Calculated properties

cubic MoCr₂Al in Fm-3m was studied in DFT (r2SCAN) (remark: doubtful), where its DOS near EF (about ±0.2 eV) equals 0.161 states/eV per atom, its avg. Fermi velocity vF equals 3.194 10⁵ m/s, its electron spin polarization in an energy window around EF equals -90.95 % and its largest single-site spin moment (m_max) equals 2.033 μ_B. Within DFT (PBEsol), tetragonal Nb₂Pd in I4/mcm (in the unit cell of Nb₂Ni) is found to have a DOS near EF (about ±0.2 eV) of 1.008 states/eV per atom. orthorhombic Mo₅Al in Cmmm (in the unit cell of Ta₅Al) was studied in r2SCAN-L, where its DOS near EF (about ±0.2 eV) equals 1.015 states/eV per atom. L12 Fe3Ga in Pm-3m (+4.5% shear strain between [001] and [110]) was studied in DFT (r2SCAN), where its DOS near EF (about ±0.2 eV) equals 0.412 states/eV per atom, its avg. Fermi velocity vF equals 3.483 10⁵ m/s, its electron spin polarization in an energy window around EF equals -42.09 %, its largest single-site spin moment (m_max) equals 2.601 μ_B, its strain energy equals 10.02 meV per atom and its shear component of the stress tensor equals 5.849 GPa. Experiment gives unstrained Fe3Ga (Fm-3m) an ordered moment of 2.5 μB (for Fe). tetragonal Ti₂RuZn in P4/mmm (uniaxial ε_[001] = +2%, ε⊥ = 0) was studied in DFT (r2SCAN), where its DOS near EF (about ±0.2 eV) equals 0.412 states/eV per atom, its avg. Fermi velocity vF equals 3.191 10⁵ m/s, its strain energy equals 3.752 meV per atom and its uniaxial stress σ (positive in tension) equals 3.856 GPa. trigonal Ta₄Ti₂C₃ in P3m1 was studied in rev-vdW-DF2, where its DOS near EF (about ±0.2 eV) equals 0.749 states/eV per atom. Within WC, tetragonal ZrCu₆Al in P4/mmm (in the unit cell of ZrNi₆Al) is found to have a DOS near EF (about ±0.2 eV) of 0.544 states/eV per atom. tetragonal Ni₄BC in P4/mmm (in the unit cell of Ag₄BC) was studied in DFT (r2SCAN), where its DOS near EF (about ±0.2 eV) equals 0.522 states/eV per atom. Within DFT-LDA, hexagonal Ca₂PtAuP₂ in P-6m2 is found to have a DOS near EF (about ±0.2 eV) of 0.283 states/eV per atom. cubic ScMn₅ in F-43m was studied in DFT (PBEsol) (remark: not the ground state), where its DOS near EF (about ±0.2 eV) equals 1.479 states/eV per atom, its electron spin polarization in an energy window around EF equals 0.12 %, its G_VRH equals 50.80 GPa, its E_VRH equals 140.0 GPa, its C11 equals 243.4 GPa and its C12 equals 165.9 GPa. Within optPBE-vdW, Cr3Ru in Immm is found to have a DOS near EF (about ±0.2 eV) of 1.165 states/eV per atom and an avg. Fermi velocity vF of 3.169 10⁵ m/s. SnGe in F-43m was studied in mBEEF, where its DOS near EF (about ±0.2 eV) equals 0.015 states/eV per atom. Within WC, tetragonal ZrTaW₂Ge₂ in P4mm (in the unit cell of ZrTaV₂Ge₂) is found to have a DOS near EF (about ±0.2 eV) of 0.510 states/eV per atom. Within DFT (PBEsol), CaLa2SiN in P4/mmm is found to have a DOS near EF (about ±0.2 eV) of 0.449 states/eV per atom, a G_VRH of 48.03 GPa, an E_VRH of 119.0 GPa, a C11 of 167.0 GPa, a C12 of 35.52 GPa and a C13 of 35.84 GPa. Within optB88-vdW, ReRh2 in Cmcm is found to have a DOS near EF (about ±0.2 eV) of 0.678 states/eV per atom. tetragonal BaPdPbSi₂ in I4mm (in the unit cell of BaPdGeSi₂) was studied in OFR2, where its DOS near EF (about ±0.2 eV) equals 0.330 states/eV per atom.